{"compound": "Ag1 Ba1 Ca1 Ir1 N1", "space_group": "Imma", "system": "(001) plane strained biaxially by +1%", "method": "hybrid DFT (HSE06)", "average volume per atom [Å³ per atom]": 22.8}
{"compound": "Ba2LaNbO6", "space_group": "I4/m", "system": "+1.6% uniaxial strain along [100]", "method": "r2SCAN+rVV10", "average volume per atom [Å³ per atom]": 16.1, "measured": "unstrained Ba2LaNbO6 (C2/m): volume 15.61 Å³/atom (300 K, diffraction)"}